cadmium metastannate (CdSnO3) (C2/m) / MACE-MPA-0+D3(BJ) (machine-learned potential) / heat of formation: -1.57 eV/atom
MnFeCo (I4mm), +2% [100] uniaxial strain / DFT (PBE) / near-Fermi-level density of states (DOS, window half-width ≈ 0.2 eV): 1.149 states/eV per atom / Fermi velocity averaged over the Fermi surface: 2.783 10⁵ m/s / spin polarization near the Fermi level: 37.26 % / highest spin magnetic moment among all atomic sites: 2.366 μ_B
Ge3S2Se (P-3m1) / DFT (PBEsol) / average volume per atom: 19.8 Å³ per atom
WIrO4 (Cmmm), -2.4% [010] uniaxial strain / optB88-vdW / average volume per atom: 11.2 Å³ per atom
boron nitride (BN) (P-6m2) / PET-OMat-S (machine-learned potential) (remark: doubtful: it includes the strain energy of another functional's geometry) / energy relative to the P63/mmc phase: 2572 meV/atom
BaB12Si (P4/mmm) / DFT (PBEsol) / heat of formation: 0.03 eV/atom
Hf4Zr2CS5 (Cm) / MACE-MPA-0 (machine-learned potential) (remark: doubtful: this method may have relaxed the cell to another structure than the given one) / bulk modulus B0: 116 GPa
Pb3ZrSn2O9 (Cmmm) / SevenNet-0 (machine-learned potential) / average volume per atom: 14.4 Å³ per atom
Ta2MoN3 (P-6) / DFT (PBE) / product of resistivity and electron mean free path along the c direction: 13.30 10⁻¹⁶ Ω m²
CoNiSi2 (Pmc21), external pressure of 3 GPa / MACE-MPA-0 (machine-learned potential) / average volume per atom: 11.7 Å³ per atom
Li6AsO5Cl (F-43m), +1.5% biaxial strain in the (001) plane / HSE06@PBE / calculated minimum direct band gap: 5.581 eV
Ca3NAs (Pnma), +1.5% biaxial strain in the (010) plane / PBE0@PBE / calculated minimum direct band gap: 2.608 eV
Sr2RuNbO6 (I4/m), -4.5% (001) biaxial strain / SevenNet-l3i5 (machine-learned potential) / strain-induced change in total energy: 43.27 meV/atom / mean in-plane stress σ∥ (positive = tensile): -12.00 GPa
ordered Sn0.5Ge1.5Pb (I-4m2) / PET-MAD-S 1.6 (machine-learned potential) / average volume per atom: 31.2 Å³ per atom
Ag4ClI3 (Cm), at 0.5 GPa / DFT (PBEsol) / average volume per atom: 30.9 Å³ per atom
barium indium niobate (Ba2InNbO6) (P4/mmm), +1% (001) biaxial strain / r2SCAN meta-GGA / calculated minimum direct band gap: 1.712 eV
Ta2NbW2C5 (R-3m) / LAK / near-Fermi-level density of states (DOS, window half-width ≈ 0.2 eV): 0.299 states/eV per atom
ordered TiGaSn0.5Ge0.5 (P4mm) / r²SCAN+rVV10 / near-Fermi-level density of states (DOS, window half-width ≈ 0.2 eV): 0.585 states/eV per atom
ordered BaZr0.5Ti0.5O3 (Pmm2) / DFT (PBE) / average volume per atom: 14.4 Å³ per atom
GaAlAsSb (R3m) / r²SCAN+rVV10 / average electron effective mass: 0.23 mₑ
double perovskite barium iron molybdenum oxide, +0.75% [111] uniaxial strain / DFT (PBEsol) / total magnetic moment per atom: 0.40 μ_B/atom; vs measured: unstrained Ba2FeMoO6 (Fm-3m): saturation moment per atom 0.36 μB (powder, SQUID magnetometry)
Li4TiCO6 (C2), -2% (001) biaxial strain / r2SCAN meta-GGA / maximum first-shell bond length around oxygen: 1.929 Å / (001) out-of-plane strain: 3.020 %
YSc2AlN4 (P2/m) / DFT (PBE) / average volume per atom: 11.7 Å³ per atom
rock-salt lead monoselenide (Fm-3m) / optB88-vdW / Hill-averaged Poisson ratio: 0.268 / polycrystalline P-wave velocity: 3.405 km/s / transverse wave speed cT in a polycrystalline solid: 1.917 km/s / elastic-constant Debye temperature TD: 203.7 K; vs measured: Poisson's ratio 0.28, longitudinal speed of sound 3200 m/s (300 K, ultrasonic pulse-echo), transverse speed of sound 1750 m/s (300 K, ultrasonic pulse-echo), Debye temperature 138 K (200 K, calorimetric)
Pb2ZrRuO6 (P4/mmm) / MACE-MPA-0 (machine-learned potential) / heat of formation: -1.80 eV/atom
aluminum monophosphide (AlP) (Pa-3), constrained to the AlAs lattice / DFT (PBEsol) / average nearest-neighbor distance ⟨dNN⟩: 2.363 Å / average distance from the P site to its 4 nearest neighbors: 2.477 Å
ordered Ge0.5Si1.5C3 (Cm) / DFT (PBE) / average volume per atom: 9.9 Å³ per atom
zircon-type BTaO4 / DFT (PBEsol) (remark: without LO-TO splitting) / highest phonon wavenumber at q = 0 (without LO–TO splitting): 985 cm-1
delta-caesium lead triiodide (Pnma) / MACE-MPA-0 (machine-learned potential) / heat of formation: -1.20 eV/atom; vs measured: formation enthalpy -538.9 kJ/mol (solution calorimetry in DMSO)
magnesium ferrite (MgFe2O4) (I41/amd), -2.4% axial strain along [100] at fixed cross-section / DFT (PBEsol) / average nearest-neighbor distance ⟨dNN⟩: 1.971 Å / shortest O nearest-neighbour distance: 1.960 Å / maximum first-shell bond length around oxygen: 2.048 Å
ordered ZnSn0.5Ge0.5N2 (Pc) / DFT-LDA / calculated minimum direct band gap: 0.839 eV
MgRuO3 (R-3) / SevenNet-l3i5 (machine-learned potential) / bulk modulus B0: 154 GPa